DFT results

## Co3Ag3Mo2 (Amm2), -1.5% uniaxial strain along [010]
r2SCAN meta-GGA results
net magnetization: 0.59 Bohr magnetons per atom

## Y3MnAl3SiGe (P-6), spins alternating (10-10) planes
HISS results
net magnetization: 0.00 Bohr magnetons per atom

## Fe2LiB2 (I4/mmm), on the lattice of MgFe2B2
DFT (PBEsol) results
net magnetization: 0.00 Bohr magnetons per atom

## Fe3RhPt2 (P3m1), on the lattice of Ru3RhPt2
HISS results
remark: doubtful: the cell isn't fully relaxed
net magnetization: 1.93 Bohr magnetons per atom

## AlMn2B2 MAB phase, +1% uniaxial strain along [001]
HSE06 hybrid DFT results
net magnetization: 0.20 Bohr magnetons per atom

## Sr3Ir2CrO9 (Cmcm)
r2SCAN meta-GGA results
net magnetization: 0.14 Bohr magnetons per atom

## Pt5Fe (P4/mmm)
r2SCAN meta-GGA results
net magnetization: 0.85 Bohr magnetons per atom

## C8H28F6N2O4V2 (P-1)
r2SCAN+D3(BJ) results
net magnetization: 0.04 Bohr magnetons per atom

## Mn3Ge (Pm-3m), -3% uniaxial strain along [001]
DFT-LDA results
net magnetization: 1.18 Bohr magnetons per atom
measured: unstrained Mn3Ge (D0_22, I4/mmm): saturation moment per atom 0.23 μB (298 K, composition Mn3.4Ge)

## Mn2CoPd3 (Cmmm)
DFT (PBEsol) results
net magnetization: 1.70 Bohr magnetons per atom

## OsBaF6 (R-3)
HISS results
net magnetization: 0.25 Bohr magnetons per atom

## NbTaFeO6 (Cm), spins up-up-down
PBEsol+U results
net magnetization: 0.15 Bohr magnetons per atom

## PtCo2Mo (I4/mmm)
r2SCAN meta-GGA results
net magnetization: 0.44 Bohr magnetons per atom

## Co2Mn2Y (I4/mmm), -1% biaxial strain in the (110) plane
r2SCAN meta-GGA results
remark: doubtful
net magnetization: 0.00 Bohr magnetons per atom

## SrFeAl2 (Cmcm)
PBEsol+SOC results
remark: not the ground state
net magnetization: 0.41 Bohr magnetons per atom

## MnCu2SiSSe3 (Cm), on the lattice of Cu2CdSiSSe3
DFT-LDA results
net magnetization: 0.62 Bohr magnetons per atom

## AgGdOS (P4/nmm), on the lattice of GdAgOSe
DFT (PBEsol) results
net magnetization: 1.75 Bohr magnetons per atom

## Sr2CrTaO6 (P4/mbm)
TASK results
remark: not the ground state
net magnetization: 0.30 Bohr magnetons per atom

## VWTa2O8 (P3m1)
rev-vdW-DF2 results
remark: doubtful
net magnetization: 0.09 Bohr magnetons per atom

## NpGa2 (Fd-3m)
PBEsol+SOC results
net magnetization: 1.23 Bohr magnetons per atom

## ReTi2Se2Te4 (P3m1)
DFT-LDA results
net magnetization: 0.00 Bohr magnetons per atom

## Pd2PtFeMn2 (P4mm), on the lattice of Mn2FePtNi2
r2SCAN meta-GGA results
net magnetization: 2.07 Bohr magnetons per atom

## Bi2PtMnO8 (Cmmm)
r2SCAN meta-GGA results
net magnetization: 0.27 Bohr magnetons per atom

## NiFe (P42/mmc), started as Pmmm
HISS results
net magnetization: 1.88 Bohr magnetons per atom
measured: Fe0.5Ni0.5 (alloy, Fm-3m): saturation moment per atom 1.65 μB (magnetisation)

## VNbTi2O8 (Pmmm)
DFT (PBEsol) results
net magnetization: 0.14 Bohr magnetons per atom

## TaCo6Cu (P4/mmm)
r2SCAN meta-GGA results
net magnetization: 0.94 Bohr magnetons per atom

## MnTi2ScO6 (R3)
HSE06 hybrid DFT results
remark: doubtful: the run may have ended in a false, metastable or unconverged electronic or spin state
net magnetization: 0.40 Bohr magnetons per atom

## Ti3VS3Se5 (P3m1), on the lattice of Mo3VS3Se5
rev-vdW-DF2 results
net magnetization: 0.06 Bohr magnetons per atom

## Fe3MoB4 (P-1)
r2SCAN meta-GGA results
net magnetization: 0.92 Bohr magnetons per atom

## MnI3 (P6_3/mcm), spins up-down-up-down
rev-vdW-DF2+SOC results
net magnetization: 0.00 Bohr magnetons per atom

## VSi2C3 (Cmc2_1), Cmc21 order with 56% unlike pairs
MN15-L results
net magnetization: 0.17 Bohr magnetons per atom

## hexagonal Laves phase Co3Mn2Ge, -1.5% biaxial strain in the (11-20) plane
DFT (PBEsol) results
net magnetization: 1.61 Bohr magnetons per atom